{"formula": "Y3Ni6Al2", "sg": "Im-3m, cubic", "xc": "PBE", "formation energy per atom [eV/atom]": -0.6}
{"formula": "FeRh4SnGe2", "sg": "Pbam, orthorhombic", "xc": "PBE", "volume per atom [A^3/atom]": 15}
{"formula": "TaTi5C4Si2", "sg": "P-3m1, trigonal", "xc": "PET-OMat-S (machine-learned potential)", "formation energy per atom [eV/atom]": -0.8}
{"formula": "Hf2TaS5Se", "sg": "Cm", "xc": "PBE+D3(BJ)", "shortest Ta–X distance (X in the first shell) [angstrom]": 2.461, "maximum distance from Ta to its first-shell neighbors [angstrom]": 2.590}
{"formula": "SnSiO4", "sg": "P21", "case": "+2% biaxial strain in the (001) plane", "xc": "PBEsol", "remark": "doubtful", "orientationally averaged effective hole mass (harmonic average) [m_0]": 5.284}
{"formula": "WMoAl10", "sg": "P312", "xc": "EAM (force field)", "lowest optical phonon frequency at Γ (imaginary shown as negative) [1/cm]": 46.39}
{"formula": "S", "sg": "R-3, rhombohedral", "xc": "GW (G0W0@PBE)", "calculated smallest direct gap [eV]": 3.413}
{"formula": "InGaAlN3", "sg": "Cm, monoclinic", "xc": "PBE", "volume per atom [A^3/atom]": 13}
{"formula": "AlScO3", "sg": "P3m1", "xc": "rSCAN", "m_e* [m_0]": 0.47}
{"formula": "YH2F", "sg": "P4/mmm, tetragonal", "case": "at 6 GPa", "xc": "HSE06@PBE", "calculated smallest direct gap [eV]": 3.478}
{"formula": "HfTiZr2O8", "sg": "P-42m, tetragonal", "case": "+3% uniaxial strain along [001], other dimensions held", "xc": "PBE", "remark": "doubtful", "maximum distance from O to its first-shell neighbors [angstrom]": 2.184}
{"formula": "α-LiAlO2", "case": "+2% biaxial strain in the (0001) plane", "measured": "unstrained LiAlO2 (P41212): volume = 10.52 Å³/atom (diffraction)", "xc": "SevenNet-0 (machine-learned potential)", "volume per atom [A^3/atom]": 9}